| Formula | Symmetry | Case | Functional | Remark | Result | measured |
|---|---|---|---|---|---|---|
| Nd2Nb3Si4 | P21/c | (110) surface | DFT (r2SCAN) | - | surface energy 1.81 J/m² | - |
| SnCdAg2Te4 | I-42m, #121 | iron at an interstitial site | r2SCAN, against HSE06's band edges | - | defect's deepest level, from the nearer band edge 0.18 eV | - |
| VTi2O4 | Fdd2, #43 | - | r2SCAN+U+rVV10 | - | volume 10.5 Å³ per atom | - |
| rhombohedral GaLaO3 | R-3c, #167 | - | hybrid DFT (HSE06) | - | theoretical least direct gap 5.73 eV | GaLaO3 (orthorhombic perovskite, Pnma): band gap = 4.4 eV |
| BiSn16Mg16As16P15 | C2, #5 | - | HSEsol | - | volume 26.0 Å³ per atom | - |
| Cu2Nb3 (105) surface | I4/mmm, #139 | - | DFT (r2SCAN) | - | surface energy 2.24 J/m² | - |
| Tl2SnCl6 | Fm-3m | - | HSE06+D3 | - | net moment 0.00 μB per atom | - |
| Zn2Cd2TeSe3 | C2, #5 | - | DFT (r2SCAN) | - | shear modulus 21 GPa; Young's modulus 55 GPa | - |
| half-Heusler CdCuSb | - | - | hybrid DFT (HSE06) | - | theoretical band gap 0.00 eV | - |
| Al9NiCa (11-22) surface | P63/mmc, #194 | without spin polarization | DFT (r2SCAN) | - | surface energy 0.99 J/m² | - |
| Hf5AgSn3 | P63/mcm | (11-22) surface | r2SCAN+rVV10 | - | work function 4.14 eV | - |
| CoPSe | Pbca | - | DFT (PBEsol) | - | density 6.56 g/cm³; energy above competing phases -49 meV/atom | density = 6.39 g/cm³ (pararammelsbergite type, 298 K, X-ray density) |
| ZnNd (110) surface | Pm-3m, #221 | - | RPBE | on (110), next to Nd and Zn | energy of N2's fragments side by side in RPBE -1.86 eV | - |
| BaPt | P63/mmc | - | r2SCAN+rVV10 | - | net moment 0.00 μB per atom | - |
| Ga7Gd24SbO48 | Cm, #8 | - | DFT (r2SCAN) | - | volume 14.0 Å³ per atom | - |
| GdBaO2 | R-3m, #166 | - | DFT (r2SCAN) | - | shear modulus 64 GPa; Young's modulus 159 GPa | - |
| Ba2YAlTe5 | Cmc21 | - | r2SCAN+rVV10 | - | density 5.35 g/cm³; energy above competing phases 0 meV/atom; cohesive energy 4.39 eV/atom | - |
| Ca2Ge3O8 | C2/m, #12 | - | G0W0 from r2SCAN | - | theoretical excess of the least direct gap over the band gap by G0W0, before the exciton 0.34 eV | - |
| Nb2CdO6 | Pbcn, #60 | face: (1 1 0) | DFT (r2SCAN) | - | overpotential of oxygen evolution 0.98 V; free energy of the step from OH to O 2.21 eV; free energy of adsorbed OH 1.95 eV | - |
| CaZn7Ge8Te8O48 | P312 | - | r2SCANh | - | theoretical band gap with spin-orbit coupling 3.94 eV; density 6.08 g/cm³; energy above competing phases 16 meV/atom | - |
| NbZr5C6 | C2/m, #12 | - | DFT (r2SCAN) | - | net moment 0.00 μB per atom | - |
| ZnMg3Te4 | P-43m, #215 | antimony incorporated on the tellurium sublattice | the study of a defect in HSE06 (with r2SCAN+rVV10's lattice and size correction) | - | defect's donor level by HSE06, below the conduction-band bottom 2.41 eV; defect's acceptor level by HSE06, above the valence-band top 0.97 eV; defect's deepest level by HSE06, from the nearer band edge 0.97 eV | - |
| NaAlSi3O8 | P-1 | - | DFT (r2SCAN) | - | net moment 0.00 μB per atom | - |
| Ca2SeI2 | R-3m, #166 | - | HSE06+D3 | - | energy of formation -2.02 eV per atom | - |
| Zn2SrO3 | Immm, #71 | - | r2SCAN+rVV10 | - | volume 12.2 Å³ per atom | - |
| TaTi7N8 | Fm-3m, #225 | neutral vacancy on the nitrogen sublattice, in the nitrogen-rich limit | DFT (r2SCAN) | - | defect formation energy 2.83 eV | - |
| Ti3Se4 | C2/m | - | r2SCAN+rVV10 | - | density 5.50 g/cm³; energy above competing phases -16 meV/atom; cohesive energy 5.02 eV/atom; states at Fermi level 0.44 per eV per atom | - |
| orthorhombic CuGeO3 | Pmma | - | r2SCAN+rVV10 | - | energy of formation -1.40 eV per atom | - |
| Bi11Sc12O44(PO4) | C2 | - | r2SCANh | - | energy of formation -2.17 eV per atom | - |
| Ca4Hg3Sb | I4/mmm | (314) surface | DFT (r2SCAN) | - | work function 3.03 eV | - |
| CaGeO3 wollastonite | P-1, #2 | - | a hybrid's calculation of manganese's light (HSE06 ΔSCF on r2SCAN+U's structure, scaled to measurement) | - | energy of Mn²⁺'s emission 1.987 eV | - |
| ZrGaGe | I41/amd | - | DFT (r2SCAN) | - | theoretical band gap 0.00 eV | - |